Simulation summary

formula & symmetry & case & expt. & theory & remark & result \\
\hline
V$_4$W$_3$(110) surface & I4/mmm, tetragonal & - & - & r²SCAN & - & work function φ 4.9 eV \\
Cu$_6$ZnGa$_3$(010) surface & P2$_1$/m, monoclinic & slab: large & - & the study of adsorption in BEEF-vdW (on RPBE's structures) & - & standard deviation of the oxygen adsorption energy over the BEEF-vdW ensemble 0.29 eV; standard deviation of the sulfur adsorption energy over the BEEF-vdW ensemble 0.16 eV; Bayesian error estimate (BEEF-vdW) for the difference in oxygen and sulfur adsorption energies 0.28 eV \\
ScMoN2 & Pnma & - & - & r²SCAN & - & mass per unit volume 6.58 g/cc; cohesive energy E$_c$ 6.17 eV/atom; DOS(E$_F$) 0.062 per eV per atom \\
CaSc2O4 & Cmcm & - & - & the study of doping limits (r²SCAN, against HSE06's band edges) & - & CBM energy minus n-type Fermi-level pinning energy -0.82 eV; Fermi-level limit for hole doping, measured upward from the top of the valence band 1.19 eV \\
Bi$_4$Cu$_3$V$_2$O$_{14}$(001) surface & P$\bar{1}$, triclinic & - & - & r²SCAN+U & - & surface energy per unit area 0.6 J/m2 \\
Cu2MgIn2S5 & Cm & - & - & the study of doping limits (r²SCAN+rVV10, against HSE06's band edges) & - & CBM energy minus n-type Fermi-level pinning energy 0.34 eV; Fermi-level limit for hole doping, measured upward from the top of the valence band 0.18 eV; lower of the two doping limits, each measured into the gap from its band edge 0.18 eV \\
Tl$_2$BeGeTe$_4$ & I$\bar{4}$2m, tetragonal & - & - & r²SCAN & - & heat of formation -0.3 eV/atom \\
CdCN$_2$ & I$\bar{4}$2d, tetragonal & - & - & r²SCAN+rVV10 & - & mass per unit volume 3.94 g/cc; energy relative to competing phases 84 meV atom⁻¹; cohesive energy E$_c$ 4.62 eV/atom \\
Gd$_3$ScTa$_{12}$O$_{36}$(110) surface & Cm, monoclinic & - & - & r²SCAN & - & surface energy per unit area 1.2 J/m2 \\
CaAlB$_4$ & Cmmm, orthorhombic & - & - & r²SCAN & - & magnetic moment per atom 0.0 μB per atom \\
Sr$_{16}$Ru$_{15}$O$_{48}$ & P$\bar{1}$, triclinic & - & - & r²SCAN & the magnetic order is undecided & magnetic moment per atom 0.4 μB per atom \\
Sr8GaHf7N16 & C2/m & no spin & - & r²SCANh & - & heat of formation -1.4 eV/atom \\
Zn$_8$TeSe$_7$ & F$\bar{4}$3m, cubic & - & - & derived from HSE06, and from the study of doping limits (r²SCAN, against HSE06's band edges) & - & doping-limit window width 2.64 eV \\
Hf$_2$B & R$\bar{3}$m, rhombohedral & - & - & r²SCAN & - & mass per unit volume 11.48 g/cc; cohesive energy E$_c$ 6.69 eV/atom; DOS(E$_F$) 0.696 per eV per atom \\
Rb$_4$CaCl$_6$ & R$\bar{3}$c, rhombohedral & - & - & r²SCAN+rVV10 & - & mass per unit volume 2.82 g/cc; energy relative to competing phases -8 meV atom⁻¹; cohesive energy E$_c$ 3.67 eV/atom \\
Ca$_3$Pd$_2$ & R$\bar{3}$, rhombohedral & - & - & GGA-PBEsol & - & bulk modulus 43 GPa \\
CdZn4Te5 & P3m1 & - & - & r²SCAN+rVV10 & - & shear elastic modulus 21 GPa; E-modulus 56 GPa \\
zinc-blende InSb & - & - & band gap 0.18 eV (zincblende, 298 K) & HSE & without spin-orbit coupling & theoretical band gap E$_g$ 0.3 eV \\
η-Hf$_3$N$_2$(0001) surface & - & slab: large & - & RPBE & - & RPBE-calculated hydrogen adsorption energy ΔE_H* -1.19 eV \\
MnAl$_3$ & P$\bar{3}$m1, trigonal & - & - & r²SCAN & - & mean E$_{vac}$ for a set of vacancies 1.15 eV \\
Hf$_3$Zr$_9$O$_4$(10$\bar{1}$0) surface & R32, rhombohedral & - & - & r²SCAN & - & surface energy per unit area 2.0 J/m2 \\
EuIn$_2$(10$\bar{1}$3) surface & P6$_3$/mmc, hexagonal & - & - & r²SCAN & - & surface energy per unit area 0.8 J/m2 \\
Al$_2$MoO$_6$ & P4$_2$/mnm, tetragonal & - & - & r²SCAN+U & - & theoretical band gap after filling with lithium 1.80 eV \\
Pt$_3$P$_2$S$_8$ & P$\bar{3}$m1, trigonal & - & - & HSE & - & V/N 27 A^3/atom \\
Sc$_2$In$_3$(210) surface & P4/m, tetragonal & - & - & r²SCAN & - & work function φ 4.0 eV \\
Ba3PbO4 & Pmn21 & - & - & HSE & - & theoretical E$_g$ (direct) 3.83 eV \\
Ti$_2$TaTl & Cmcm, orthorhombic & - & - & r²SCAN & - & V/N 18 A^3/atom \\
chalcopyrite-type CuPN$_2$ & - & - & - & r²SCAN & - & magnetic moment per atom 0.0 μB per atom \\
HfZrO$_4$ & P$\bar{1}$, triclinic & W on the Zr site (W$_{\mathrm{Zr}}$) & - & the study of a defect in HSE06 (with r²SCAN's lattice and size correction) & - & donor level below the CBM (HSE06) 2.09 eV; defect acceptor ionization energy E$_A$ − E$_V$ calculated with HSE06 5.10 eV; min(E$_T$ − E$_V$, E$_C$ − E$_T$) for the deepest defect level in HSE06 2.65 eV \\
Hf$_3$MnFe$_8$(20$\bar{2}$1) surface & P3m1, trigonal & - & - & r²SCAN & - & surface energy per unit area 2.5 J/m2 \\
2H-MoS2 & P63/mmc & - & volume 17.86 Å³/atom (diffraction) & r²SCAN+rVV10 & - & V/N 18 A^3/atom \\
BaY$_2$S$_4$ & Pnma, orthorhombic & - & - & r²SCAN+rVV10 & - & bulk modulus 66 GPa \\